Computed values

Crystal & Symmetry & System & Theory & Remark & Result & experiment \\
\hline
fct CoPt & - & m/n superlattice, m = 1, n = 1 & PET-OMat-S (machine-learned potential) & - & formation enthalpy -0.09 eV/atom & - \\
Cd2PCl & - & sheet, two layers, parallel, Cd over a hollow & PBE+D3(BJ) & - & interlayer binding energy E$_{b}$ of the two sheets 0.188 J m⁻² & - \\
trigonal HfGeSi$_{4}$C$_{6}$ & P3m1, no. 156 & m/n superlattice, m = 1, n = 1 & SCAN & - & electron effective mass m* 0.83 m_e & - \\
Hf2SSeTe2 & P3m1 & - & LDA & - & density of states within about 0.4 eV of the Fermi energy 0.233 states/eV per atom & - \\
orthorhombic Nb$_{2}$AsP & Imm2, no. 44 & - & rSCAN & - & cell volume per atom 16.7 Å³ per atom & - \\
tetragonal CdAs$_{2}$ & I4$_{1}$22, no. 98 & - & BLYP & - & calculated band gap 0.15 eV & band gap 1.0 eV (tetragonal) \\
trigonal Cd$_{2}$AsCl & P3m1, no. 156 & - & GGA-PBE & - & cell volume per atom 30.9 Å³ per atom & - \\
BiSbSe$_{3}$ & - & free-standing 2D crystal, parallel-stacked bilayer with Se directly above non-interfacial Se & r2SCAN+D3(BJ) & doubtful & E$_{vac}$ − E$_{CBM}$ 4.91 eV & - \\
orthorhombic FeCoB$_{2}$ & Pmn2$_{1}$, no. 31 & - & GGA-PBEsol & doubtful: it includes the strain energy of another functional's geometry & formation enthalpy -0.43 eV/atom & - \\
SnZnTe$_{2}$ & - & free-standing 2D crystal, 180°-twisted bilayer, Te-on-Te stacking & PBEsol+D3 & doubtful & ionization potential 5.74 eV & - \\
monoclinic Ga$_{2}$ScAlAs$_{4}$ & Pm, no. 6 & m/n superlattice, m = 1, n = 1 & GGA-PBE & doubtful & orientationally averaged effective hole mass (harmonic average) 0.123 m_e & - \\
RuIr & P4/mmm & 1 + 1 superlattice & GGA-PBE & - & density 17.24 g/cm³; ⟨d$_{NN}$⟩ 2.711 Å; length of lattice vector a 2.711 Å; unit cell dimension c 3.846 Å; mean separation ⟨d⟩ between iridium and its 12 closest neighbors 2.713 Å; mean separation ⟨d⟩ between ruthenium and its 12 closest neighbors 2.713 Å & - \\
GaAlSe3 & Cc & - & GGA-PBE & - & length of lattice vector a 11.94 Å; unit-cell parameter b 6.834 Å; unit cell dimension c 7.468 Å; density 4.233 g/cm³; ⟨d$_{NN}$⟩ 2.396 Å; lattice parameter β (conventional cell) 120.8 degrees & - \\
tetragonal Zn$_{2}$SSe & P$\bar{4}$m2, no. 115 & - & GGA-PBEsol & - & electron effective mass m* 0.13 m_e & - \\
WTe$_{2}$ & - & free-standing 2D crystal & rev-vdW-DF2 & - & ionization potential 4.91 eV & - \\
InGaSe$_{2}$ & - & free-standing 2D crystal & LDA & - & formation enthalpy -0.47 eV/atom & - \\
orthorhombic Sc$_{2}$InN$_{3}$ & Immm, no. 71 & - & GGA-PBEsol & doubtful & orientationally averaged effective hole mass (harmonic average) 0.574 m_e & - \\
Al3PAsSb & Cm & - & PET-MAD-S 1.6 (machine-learned potential) & - & formation enthalpy -0.50 eV/atom & - \\
MoTe$_{2}$ & - & free-standing 2D crystal, bilayer, parallel stacking, Te above a hollow site & r²SCAN & doubtful & ionization potential 4.96 eV & - \\
ScSbTe$_{3}$ & - & free-standing 2D crystal, 180°-twisted bilayer, Te-on-Te stacking & LDA & doubtful & ionization potential 3.68 eV & - \\
SnSb & P6/mmm & 3 + 3 superlattice & TPSS & - & density of states within about 0.4 eV of the Fermi energy 0.543 states/eV per atom & - \\
rhombohedral ordered MoTe0.5S0.5Se & R3m, #160 & m/n superlattice, m = 1, n = 1 & PET-MAD-S 1.6+D3(BJ) (machine-learned potential) & - & C$_{44}$ 8.90 GPa; Voigt-Reuss-Hill Poisson ratio ν$_{VRH}$ 0.226 & - \\
cubic perovskite CsPbCl$_{3}$ & - & - & GGA-PBEsol & - & cell volume per atom 35.2 Å³ per atom & volume 35.22 Å³/atom (diffraction) \\
rhombohedral Hf$_{2}$ZrSnH$_{8}$ & R$\bar{3}$m, no. 166 & m/n superlattice, m = 1, n = 1 & PET-MAD-S 1.6 (machine-learned potential) & - & formation enthalpy -0.25 eV/atom & - \\
cubic Pd & Fm$\bar{3}$m, no. 225 & - & LDA & doubtful & density of states within about 0.4 eV of the Fermi energy 1.600 states/eV per atom & - \\
trigonal In$_{2}$ScGaN$_{4}$ & P3m1, no. 156 & m/n superlattice, m = 1, n = 1 & RPBE & - & cell volume per atom 15.0 Å³ per atom & - \\
BiSbSe$_{2}$Te & - & free-standing 2D crystal, 180°-twisted bilayer, Se-on-Se stacking & PBE0@PBE & - & calculated band gap 1.80 eV & - \\
monoclinic Co$_{4}$NiPtCu$_{2}$ & P2/m, no. 10 & m/n superlattice, m = 1, n = 1 & SevenNet-l3i5 (machine-learned potential) & - & VRH shear modulus G 71.65 GPa; E$_{VRH}$ 192.5 GPa; Voigt-Reuss-Hill Poisson ratio ν$_{VRH}$ 0.344; polycrystalline longitudinal sound velocity 5.281 km/s; shear sound speed (polycrystalline) 2.578 km/s; Debye temperature from elastic wave velocities 377.9 K & - \\
Zn2AsBr & - & 2D sheet, 2L, θ = 180°, Br atop As & PBE+D3(BJ) & doubtful & work function 4.17 eV & - \\
tetragonal Mg$_{2}$TeSe & P4/nmm, no. 129 & m/n superlattice, m = 4, n = 4 & SevenNet-l3i5 (machine-learned potential) & - & formation enthalpy -0.99 eV/atom & - \\
TaS2 & - & sheet, two layers, parallel, S over a hollow & optB88-vdW & - & work function 6.09 eV & - \\
TiS$_{2}$ & - & free-standing 2D crystal, parallel-stacked bilayer with S directly above non-interfacial S & PBE+D3(BJ) & - & length of lattice vector a 3.364 Å; ⟨d$_{NN}$⟩ 2.413 Å; vertical height h between the lowest and highest atoms 8.455 Å; distance between the centres of the two layers 5.583 Å & - \\